Calculated properties

Formula	Symmetry	Case	Theory	Remark	Result	measured
rhombohedral Mo1 Nb1	R-3m	-	DFT (PBE)	-	softest optical mode frequency at q = 0 (negative if unstable) 169.6 cm^-1	-
TaHfC2	P-3m1	-	DFT (PBE)	-	average volume per atom 13 A^3/atom	-
monoclinic aluminum orthoniobate	C2/m	applied [001]–[010] shear of +5.4%	HSE06@PBE	-	calculated energy band gap 5.6 eV	-
cubic GaAs (gallium monoarsenide)	Pa-3	cell parameters taken from InAs	DFT-LDA	doubtful: the k-mesh, or the interpolation on it, may be too coarse	G<sub>VRH</sub> 23.97 GPa; VRH-averaged elastic modulus E 54.70 GPa; elastic stiffness coefficient c<sub>11</sub> 53.55 GPa; elastic stiffness coefficient c<sub>12</sub> 11.35 GPa; elastic stiffness coefficient c<sub>44</sub> 26.09 GPa; ν (Hill average) 0.141	unstrained GaAs (F-43m): Young's modulus = 117 GPa, Poisson's ratio = 0.24; unstrained GaAs (phase not stated): shear modulus = 46.6 GPa (isotropic average)
hexagonal Re1 Te4 Ti1	P-6m2	at 4 GPa	rev-vdW-DF2	-	average volume per atom 24 A^3/atom	-
trigonal S3 Se1 W2	P3m1	-	HSE06@PBE	-	calculated energy band gap 1.4 eV	-
tetragonal Mo1 O6 W1	P4/nmm	-	PET-MAD-S 1.6 (machine-learned potential)	-	average volume per atom 14 A^3/atom	-
rhombohedral Fe1 Mn2 Te3	R-3c	at 2 GPa	revPBE	-	net magnetization 1.2 Bohr magnetons per atom	-
rhombohedral S2 Se5 Zn7	R3m	uniaxial [0001] strain of +0.75%	DFT-LDA	-	calculated energy band gap 1.2 eV	-
monoclinic Al4 S3 Se3	P2/m	uniaxial [100] strain of +0.75%	PBE+D3(BJ)	-	average volume per atom 20 A^3/atom	-
L12 PdCu3	Pm-3m	+2% biaxial strain in the (001) plane	DFT (PBEsol)	doubtful	average v<sub>F</sub> 7.066 10⁵ m/s	-
zinc-blende aluminum monophosphide	-	applied [110]–[001] shear of +2.25%	DFT (PBE)	without LO-TO splitting	top zone-centre optical mode 436 cm^-1	unstrained AlP (zincblende, F-43m): zone-centre TO phonon = 439.4 cm⁻¹ (single crystal)
CsCl-type MgAg	-	at 6 GPa	r2SCAN+rVV10	-	N(E) within ~0.2 eV of E<sub>F</sub> 0.249 states/eV per atom; average v<sub>F</sub> 13.99 10⁵ m/s	-
monoclinic Al3 As2 Sb1	Pm	-	DFT (PBE)	-	conduction-band effective mass 0.12 m_0	-
trigonal Se (elemental selenium)	P3<sub>1</sub>21	-	LDA+SOC	-	calculated direct band gap 0.282 eV	smallest direct gap = 1.95 eV (at an unstated temperature)
Sr3CoNb2O9	C2	-	PBE+U	-	average volume per atom 13 A^3/atom	-
CuHg3S4	Pmm2	-1% biaxial strain in the (010) plane	PET-OMAD-S (machine-learned potential)	-	average volume per atom 22 A^3/atom	-
monoclinic Ga2 In2 Se3 Te1	Cm	+1% equibiaxial strain in (100)	PBE+D3(BJ)	-	d<sub>max</sub> from Se to its first coordination shell 2.691 angstrom; strain component in the direction normal to (100) -0.717 %	-
cubic BaSnO3	Pm-3m	-0.5% uniaxial strain along [001]	r2SCAN meta-GGA	doubtful	direction-averaged hole mass m<sub>h</sub> (harmonic mean) 1.031 m_0	-
trigonal Al1 Ga5 In2 N8	P3m1	-0.8% equibiaxial strain in (0001)	DFT (PBE)	-	lattice parameter a 3.265 angstrom; lattice parameter c 21.67 angstrom; theoretical density 5.955 g/cc; ⟨d<sub>NN</sub>⟩ 1.972 angstrom; shortest Al–X distance (X in the first shell) 1.878 angstrom; d<sub>max</sub> from Al to its first coordination shell 1.968 angstrom	-
cubic Co1 Ge1	Pm-3m	AFM, alternating (111) planes	DFT (PBEsol)	doubtful	N(E) within ~0.4 eV of E<sub>F</sub> 1.048 states/eV per atom	-
cubic strontium hafnium oxide	-	-	DFT (PBEsol)	-	average volume per atom 14 A^3/atom	-
LiBiO3	R-3c	on the lattice of LiNbO3	DFT (PBE)	-	conduction-band effective mass 0.51 m_0	-
GeSi2N4	Pm	-	GFN1-xTB (tight binding)	-	conduction-band effective mass 0.88 m_0	-